Within PET-OMat-S (machine-learned potential), Cd5STe4 (space group I-4, no. 82) ([001]–[110] shear strain: +3.38%) (remark: without LO-TO splitting) is found to have a top optical phonon of 235 cm⁻¹.

Within MACE-MPA-0 (machine-learned potential), Hf4Mo (space group R-3m) (remark: without LO-TO splitting) is found to have a top optical phonon of 168 cm⁻¹.

zinc hexafluorozirconate (space group R-3, no. 148) (+1.6% strain along [0001], no Poisson relaxation) was studied in r²SCAN (remark: without LO-TO splitting), where its top optical phonon equals 639 cm⁻¹.

Within PET-OMat-S (machine-learned potential), Mg2Rh3In (space group Cmmm, no. 65) (-2.25% strain along [100], no Poisson relaxation) (remark: without LO-TO splitting) is found to have a top optical phonon of 309 cm⁻¹.

SiGe (space group Imm2) (-2.4% biaxial strain in the (001) plane, other dimensions held) was studied in PET-OMat-S (machine-learned potential) (remark: without LO-TO splitting), where its top optical phonon equals 470 cm⁻¹. As measured, Si0.5Ge0.5 (diamond-type random alloy, Fd-3m) has a highest zone-centre phonon of 490 cm⁻¹ (film, 300 K, Raman scattering).

RuCu3Al4 (space group P4/mmm, no. 123) was studied in MACE-MPA-0 (machine-learned potential) (remark: without LO-TO splitting), where its top optical phonon equals 347 cm⁻¹.

BeHgGe2P4 (space group I-4, no. 82) was studied in GGA-PBEsol (remark: without LO-TO splitting), where its top optical phonon equals 538 cm⁻¹.

Cd2Mg5Te7 (space group R3m, no. 160) was studied in r²SCAN (remark: without LO-TO splitting), where its top optical phonon equals 282 cm⁻¹.

Within r²SCAN, ZrPtZn (space group P-62m, no. 189) (remark: without LO-TO splitting) is found to have a top optical phonon of 214 cm⁻¹.

Within r²SCAN, zinc chromate (space group P2/c, no. 13) (remark: without LO-TO splitting) is found to have a top optical phonon of 874 cm⁻¹.

Be2Zn3CdSe2Te4 (space group C2) (+2% uniaxial strain along [100]) was studied in PET-OMat-S (machine-learned potential) (remark: without LO-TO splitting), where its top optical phonon equals 446 cm⁻¹.

Within N12, PtIn2 (space group Fm-3m) (remark: without LO-TO splitting) is found to have a top optical phonon of 140 cm⁻¹.